DFT results

Cs4Na2PAs in P-6m2 by HSE06 (remark: doubtful: it includes the strain energy of another functional's geometry) → ΔH_f -0.30 eV per atom
ilmenite-type magnesium titanium trioxide by HSE06 → ΔH_f -3.15 eV per atom; vs experimental value: formation enthalpy = -1570 kJ/mol (298 K, Kubaschewski's thermochemical tables)
AlMg2NbO6 in Fm-3m by HSE06 → ΔH_f -2.52 eV per atom
W3Mo5 in P-4m2 by PET-OMAD-S (machine-learned potential) → ΔH_f 0.00 eV per atom
AuLaS3Sr in Cmcm by LDA (remark: doubtful: it includes the strain energy of another functional's geometry) → ΔH_f -1.71 eV per atom
AlGaInP3 in P3m1 by PBEsol → ΔH_f -0.37 eV per atom
Au2BaSi2 in I4/mmm by vdW-DF2 → ΔH_f -0.41 eV per atom
Sn6SSe4Te in P3m1 by PET-OMat-S (machine-learned potential) → ΔH_f -0.41 eV per atom
GeC3 in Imm2 by r2SCAN → ΔH_f 0.67 eV per atom
BiSbSc2Se4Te2 in Cm by r2SCAN (remark: doubtful: it includes the strain energy of another functional's geometry) → ΔH_f -1.06 eV per atom
Au9Nb2V in P-3m1 by rVV10 (remark: doubtful: it includes the strain energy of another functional's geometry) → ΔH_f 0.21 eV per atom
TaNb3BiN3 in Cm by optB88-vdW (remark: doubtful: it includes the strain energy of another functional's geometry) → ΔH_f -0.61 eV per atom